Calculated properties

Q: What does DFT (PBEsol) give for CHfMoN (space group Pm, #6) (ε_biax = +0.5% in the (001) plane)?
A: The volume per atom is 11.7 Å^3/atom.

Q: What does HSEsol give for Cd2SeTe (space group R3m, #160)?
A: The computed lowest direct band-gap energy E_dir is 0.862 eV.

As measured, WSSe (P3m1) has an optical gap of 1.84 eV (film, 1 layer, photoluminescence band centre).
Task: estimate the GW (G₀W₀@PBE) result for 2H-WSSe (space group P63mc) (-2% biaxial strain in the (0001) plane).
Answer: computed band gap E_g 1.18 eV

Measurements on Cu (Fm-3m) find a volume of 11.60 Å³/atom (diffraction).
Task: estimate the EAM (force field) result for fcc copper.
Answer: volume per atom 11.8 Å^3/atom

Task: estimate the DFT (PBEsol) result for SnHfSiO6 (space group P2).
Answer: minimum first-shell coordination distance d_min of Sn 1.929 Å and first-shell Sn bond distance (max.) 1.929 Å

Task: estimate the PBE+U result for AgCoMnF6 (space group P321).
Answer: unit-cell parameter a 9.319 Å and c lattice constant 4.737 Å

Task: estimate the PET-OMat-S (machine-learned potential) result for vacancy-ordered double perovskite cesium hexachlorotellurate(IV).
Answer: incompressibility 6 GPa

Q: What does DFT (PBE) give for B4Co2FeNi (space group Pm, #6) (ε_biax = -3% in the (100) plane)?
A: The volume per atom is 7.6 Å^3/atom.

Q: What does DFT-LDA give for Cu2O6TiW (space group R-3, #148) (remark: doubtful: it includes the strain energy of another functional's geometry)?
A: The E_form is -2.12 eV per atom.

Q: What does HSE06 hybrid DFT give for In2Mn2O7 (space group Fd-3m, #227) (FM) (remark: doubtful: the step to a band edge, which was taken from another method's bands, may not hold here)?
A: The computed band gap E_g is 2.45 eV.

Q: What does PBE+D3(BJ) give for S6TaTe2W3 (space group P-6m2, #187) (ε_biax = +3% in the (0001) plane) (remark: doubtful)?
A: The electronic DOS in a window of about ±0.4 eV centered on the Fermi energy is 0.251 states/eV per atom.

Q: What does PET-MAD-S 1.6 (machine-learned potential) give for Pb3Pt4Si (space group Pm, #6) (remark: doubtful: it relaxed to a cell whose proportions differ from the given one's by over 8%)?
A: The incompressibility is 74 GPa.

Task: estimate the DFT (PBE) result for an atomically thin sheet of MoSTe (in-plane strain: +1.5%, biaxial).
Answer: strain energy E_s 5.516 meV atom⁻¹ and mean in-plane 2D stress (positive = tensile) 1.816 N/m

Task: estimate the MACE-MPA-0 (machine-learned potential) result for Si6Ta2Ti (space group C222, #21) (remark: without LO-TO splitting).
Answer: highest phonon wavenumber at q = 0 (without LO–TO splitting) 409 cm^-1

Q: What does HSE06 hybrid DFT give for Ge9Si (space group I-4m2, #119) (+1.12% [001]/[110] shear strain)?
A: The computed band gap E_g is 0.90 eV.

Q: What does DFT (PBE) give for CoFe2Pd (space group R3m, #160)?
A: The crystallographic density D_x is 8.984 g/cm3, the average nearest-neighbor distance is 2.506 Å, the unit-cell parameter a is 2.683 Å, the c lattice constant is 24.65 Å and the average of the 12 shortest interatomic distances from the Pd site is 2.677 Å.

Q: What does SevenNet-l3i5+D3(BJ) (machine-learned potential) give for Ga4In4SSe7 (space group P3m1, #156)?
A: The volume per atom is 26.8 Å^3/atom.

Task: estimate the GW (G₀W₀@PBE) result for Al2B2N3P (space group Pmm2, #25) (at 2 gigapascals).
Answer: computed band gap E_g 2.10 eV

Task: estimate the DFT (PBE) result for BaAu2Se2 (space group I4/mmm).
Answer: wavenumber of the lowest-lying optical phonon at the Brillouin zone centre (negative if imaginary) -62.48 cm^-1

Task: estimate the r2SCAN meta-GGA result for NiHfO3 (space group R3c) (remark: doubtful).
Answer: average electron effective mass 5.75 m₀

Task: estimate the optB88-vdW result for Sc2Se2Te (space group R3m, #160).
Answer: E_form -1.61 eV per atom

Q: What does HSE06 hybrid DFT give for GaInLu2O6 (space group P-6m2, #187)?
A: The computed band gap E_g is 3.66 eV.

Q: What does r2SCAN meta-GGA give for WMoO6 (space group P4cc) (-1% biaxial strain in the (100) plane)?
A: The volume per atom is 13.3 Å^3/atom.

Task: estimate the DFT (PBEsol) result for MnFe2 (space group P-3m1) (+1.5% biaxial strain in the (10-10) plane).
Answer: electronic DOS in a window of about ±0.2 eV centered on the Fermi energy 1.319 states/eV per atom, mean Fermi velocity ⟨v_F⟩ 2.557 10⁵ m/s, near-E_F spin polarization 55.66 % and largest local spin magnetic moment μ_spin 2.085 μB